trigonal PdAuNiSn2 in P3m1, trigonal, -0.5% equibiaxial strain in (10-10) by DFT-HSE06 (remark: without LO-TO splitting) → highest zone-center phonon frequency 210 cm-1
CsCl-type VRu by RPA@PBEsol (remark: doubtful: it includes the strain energy of another functional's geometry) → formation energy -0.29 eV/atom
tetragonal As2O2Te in I4/mmm, tetragonal by HISS → volume 15.3 Å³/atom
hexagonal CaCdOS in P63mc, hexagonal by r²SCAN+D4 (remark: without LO-TO splitting) → highest zone-center phonon frequency 559 cm-1
tetragonal BeCdO2 in I-42d, tetragonal, under 4.5 GPa pressure by DFT-HSE06 → calculated band gap 3.00 eV
tetragonal BaAg2Se2 in I4/mmm, tetragonal by PET-OMAD-S (machine-learned potential) → volume 23.9 Å³/atom
monoclinic ZrSn2Se6 in C2/m, monoclinic by rVV10 (remark: without LO-TO splitting) → highest zone-center phonon frequency 227 cm-1
CaMgTl2BrCl5 in P1 by DFT-HSE06 → calculated band gap 4.68 eV
η-Ti3N2, under 20 GPa pressure by DFT-HSE06 → volume 10.2 Å³/atom
rhombohedral Hf5GeN8 in R-3m, rhombohedral by DFT-r2SCAN (remark: doubtful) → static dielectric constant 55.5
SnSi3 in P-4m2 by PBEsol on HSE06 bands+SOC (remark: doubtful) → electron mobility at 300 K (mean over directions) 1864 cm²/(V s), electron mobility at 300 K (in the basal plane) 1294 cm²/(V s), electron mobility at 300 K (along c) 3003 cm²/(V s), electron mobility at 300 K (along the stress) 1294 cm²/(V s), electron mobility at 300 K (across the stress, on average) 2149 cm²/(V s), hole mobility at 300 K (mean over directions) 3378 cm²/(V s)
trigonal ZrTaSe2Te2 in P3m1, trigonal, keeping the ZrPtSe2Te2 lattice by rVV10 → lowest optical phonon at the zone centre (negative if imaginary) 37.18 cm⁻¹
cubic MgHfIrZn in F-43m, cubic, keeping the MgTiIrZn lattice by optPBE-vdW (remark: without LO-TO splitting) → highest zone-center phonon frequency 310 cm-1
RhPt2 in P-3m1 by PET-OMAD-S (machine-learned potential) → elastic constant C44 84.70 GPa, Poisson's ratio (Hill average) 0.341, longitudinal speed of sound in a polycrystal 4.577 km/s, transverse speed of sound in a polycrystal 2.246 km/s, elastic Debye temperature 308.0 K
Hf8In in I4/mmm by DFT-PBEsol → volume 21.4 Å³/atom
rhombohedral ordered ScSi0.5Ge0.5Se3 in R3, rhombohedral, -3% equibiaxial strain in (0001) by DFT (LDA) → energy relative to the unstrained cell 16.40 meV/atom, mean in-plane stress, positive in tension -3.906 GPa
orthorhombic LaCuIn2Si in Imm2, orthorhombic by DFT-PBEsol → volume 21.3 Å³/atom
cubic ordered Ta3Se0.5S0.5 in Pm-3, cubic by DFT (LDA) → volume 16.0 Å³/atom
rhombohedral CdO in R3m, rhombohedral by DFT-HSE06 → calculated smallest direct gap 1.045 eV; vs measured: CdO (Fm-3m): smallest direct gap = 2.3 eV (approximate)
orthorhombic Sr2AgGa3 in Pmm2, orthorhombic by PET-OMAD-S (machine-learned potential) → volume 25.4 Å³/atom
monoclinic MnSnS4 in P2/m, monoclinic by rVV10 → density of states within about 0.2 eV of the Fermi level 0.174 states/eV per atom, spin polarisation near the Fermi level -17.08 %, shear modulus (Hill average) 22.22 GPa, Young's modulus (Hill average) 56.69 GPa, largest spin moment on one atom 2.836 μB, Poisson's ratio (Hill average) 0.275
tetragonal KGaO2 in I-42d, tetragonal by DFT-HSE06 → calculated smallest direct gap 4.816 eV
β-Ga2O3 in C2/m, monoclinic, -1% equibiaxial strain in (001) by DFT (LDA) → calculated band gap 2.35 eV; vs measured: unstrained Ga2O3 (beta, monoclinic, C2/m): band gap = 4.6 eV (powder, 300 K, diffuse reflectance)
tetragonal CaAg2SnSe4 in I-4, tetragonal by DFT-PBEsol → shear modulus (Hill average) 7.28 GPa, Young's modulus (Hill average) 20.78 GPa, elastic constant C11 50.63 GPa, elastic constant C12 42.20 GPa, elastic constant C13 44.45 GPa
tetragonal Cd3SnSe4 in I-42m, tetragonal, -1% uniaxial deformation along [100] by DFT-HSE06 → calculated smallest direct gap 2.144 eV, energy relative to the unstrained cell 0.179 meV/atom, uniaxial stress, positive in tension -0.180 GPa
tetragonal ordered Cs0.25Rb0.75CaAs0.5Sb0.5 in I4mm, tetragonal by DFT-HSE06 (remark: doubtful: it includes the strain energy of another functional's geometry) → energy of mixing from Cs2Ca2AsSb and Rb2Ca2AsSb in the P4mm structure 1.648 meV/atom
trigonal Rb6OTe2 in P-3m1, trigonal by r²SCAN+D3(BJ)-ATM → formation energy -1.23 eV/atom
rhombohedral SrCaNI in R-3m, rhombohedral by DFT (LDA) (remark: without LO-TO splitting) → highest zone-center phonon frequency 462 cm-1
cubic Li3Tl in Fm-3m, cubic by DFT-HSE06 → volume 18.4 Å³/atom; vs measured: volume = 18.55 Å³/atom (diffraction)
YPt3Ge in P4mm by GAM → volume 19.9 Å³/atom
AgMn2GaTe4 in I-42m by DFT-r2SCAN → calculated band gap 1.44 eV
monoclinic AlNbO4 in P2/c, monoclinic, -2% equibiaxial strain in (100) by DFT-r2SCAN → static dielectric constant 20.4; vs measured: unstrained AlNbO4 (C2/m): static permittivity = 12 (ceramic, microwave frequency)